CaPbZr2O6 (P4/mmm) by GGA-PBE (remark: doubtful) → hole mass (harmonic mean over directions) 1.871 m_e
TaZr2C2N (P3m1) by PET-OMAD-S (machine-learned potential) → shear modulus (Hill average) 151.3 GPa, Young's modulus (Hill average) 376.1 GPa, elastic constant C11 440.1 GPa, elastic constant C12 131.8 GPa, elastic constant C13 163.1 GPa, elastic constant C33 396.0 GPa
ordered AlAs0.75Sb0.25 (Amm2) by HSEsol → calculated band gap 1.44 eV
FeSi-type ruthenium monosilicide, ε_[111] = -3%, uniaxial by GGA-PBE (remark: without LO-TO splitting) → top optical phonon 461 cm⁻¹
Sc2O2Se (I4/mmm) by GGA-PBEsol → volume 14.4 Å³ per atom
hexagonal close-packed platinum, +3% equibiaxial strain in (0001) by GGA-PBEsol (remark: without LO-TO splitting) → top optical phonon 184 cm⁻¹
K2TaBiO6 (P4/mmm) by MACE-MPA-0 (machine-learned potential) (remark: without LO-TO splitting) → top optical phonon 690 cm⁻¹
Ti2VS2Se4 (P3m1), ε_[1-100] = -0.75%, uniaxial by LDA → density of states within about 0.2 eV of the Fermi level 0.419 states/eV per atom, spin polarisation near the Fermi level 6.92 %, largest spin moment on one atom 0.771 μB
rock-salt indium nitride by PET-MAD-S 1.6 (machine-learned potential) → shear modulus (Hill average) 105.9 GPa, Young's modulus (Hill average) 267.3 GPa, elastic constant C11 286.6 GPa, elastic constant C12 137.9 GPa, elastic constant C44 134.2 GPa
Zr4WC5 (R-3m), +2.4% strain along [0001], no Poisson relaxation by CHGNet 0.3.0 (machine-learned potential) → energy relative to the unstrained cell 7.371 meV/atom, uniaxial stress, positive in tension 7.321 GPa
alpha-silicon nitride (P31c), -1% equibiaxial strain in (0001) by PET-MAD-S 1.6 (machine-learned potential) → energy relative to the unstrained cell 3.136 meV/atom, mean in-plane stress, positive in tension -4.858 GPa
Hf4Pt7Ge6 (Im-3m) by PET-OMat-S (machine-learned potential) (remark: without LO-TO splitting) → top optical phonon 228 cm⁻¹
Ag2AuCl3 (P-3m1) by PET-OMat-S (machine-learned potential) → energy of formation -0.35 eV per atom
beta-AlPt by r²SCAN → density of states within about 0.2 eV of the Fermi level 0.315 states/eV per atom
PtSn2S6, two-dimensional structure by HSE → calculated smallest direct gap 2.765 eV
CuGaSeTe (P4/mmm) by GGA-PBE (remark: doubtful) → lowest optical phonon at the zone centre (negative if imaginary) -32.83 cm⁻¹
AlI3 (aluminum iodide), two-dimensional structure, both in-plane lattice constants changed by +2% by r²SCAN → electron affinity 3.66 eV
CrTaO4 (chromium tantalate) (Cmmm) by MACE-MPA-0 (machine-learned potential) → shear modulus (Hill average) 100.3 GPa, Young's modulus (Hill average) 258.8 GPa, Poisson's ratio (Hill average) 0.290, longitudinal speed of sound in a polycrystal 6.822 km/s, transverse speed of sound in a polycrystal 3.708 km/s, elastic Debye temperature 549.4 K [experimental value: CrTaO4 (alloy, P42/mnm): shear modulus 107 GPa, Young's modulus 268 GPa]
hcp tantalum (P63/mmc) by GGA-PBE → density of states within about 0.2 eV of the Fermi level 1.308 states/eV per atom, mean Fermi velocity 4.591 10⁵ m/s, energy relative to the bcc structure 274.4 meV/atom
Ruddlesden-Popper Sr2MoO4, P = 8 GPa by GGA-PBEsol → volume 13.2 Å³ per atom
Ru3Ir (Imm2) by LDA → density of states within about 0.2 eV of the Fermi level 0.783 states/eV per atom, mean Fermi velocity 6.112 10⁵ m/s
Cd2Zn2S3Se (P3m1) by HSEsol → calculated smallest direct gap 1.532 eV
OsGe (P213) by LDA → calculated smallest direct gap 0.374 eV
Bi2InN3 (I4/mmm) by PET-OMAD-S (machine-learned potential) → volume 15.6 Å³ per atom